DFT results

Crystal & Symmetry & System & Theory & Atomic volume [Å3/atom] & measured \\
\hline
Bi$_2$PbHg & P4/mmm & - & PET-OMat-S (machine-learned potential) & 30 & - \\
TiS2 & P-3m1 & +1.5% biaxial strain in the (0001) plane & DFT-LDA & 18 & unstrained TiS2 (P-3m1): volume 19.14 Å³/atom (diffraction) \\
bismuth scandate & R3c & - & DFT (PBE) & 14 & BiScO3 (C2): volume 13.73 Å³/atom (diffraction) \\
ZnCdMg$_2$Se$_4$ & P4/mmm & - & DFT (PBEsol) & 20 & - \\